First-principles data

* Sm3YO4Br4 in I4mm: SevenNet-0 (machine-learned potential) (remark: doubtful: it relaxed to a cell whose proportions differ from the given one's by over 8%) atomic volume 24.0 Å3/atom
* ordered In0.5Ga0.5Te0.5S2.5 in P1, no. 1: TM atomic volume 25.6 Å3/atom
* hcp Ag in P63/mmc: PET-OMAD-S (machine-learned potential) atomic volume 16.6 Å3/atom; vs observed: volume 17.81 Å³/atom (diffraction)
* double perovskite MgLa2GeO6, uniaxial strain ε = +3% along [11-20]: r2SCAN+D3(BJ) atomic volume 11.8 Å3/atom
* BaMg2P2 in I4/mmm, no. 139: PET-OMAD-S (machine-learned potential) atomic volume 23.4 Å3/atom
* RbLiSnCl6 in P312, no. 149: PET-OMat-S+D3(BJ) (machine-learned potential) atomic volume 29.3 Å3/atom
* ordered Ba0.5Ca0.5Au2Si2 in Cmmm, no. 65: HSE06 atomic volume 20.1 Å3/atom
* Zr2N2Te in P63/mmc: PET-MAD-S 1.6 (machine-learned potential) atomic volume 16.7 Å3/atom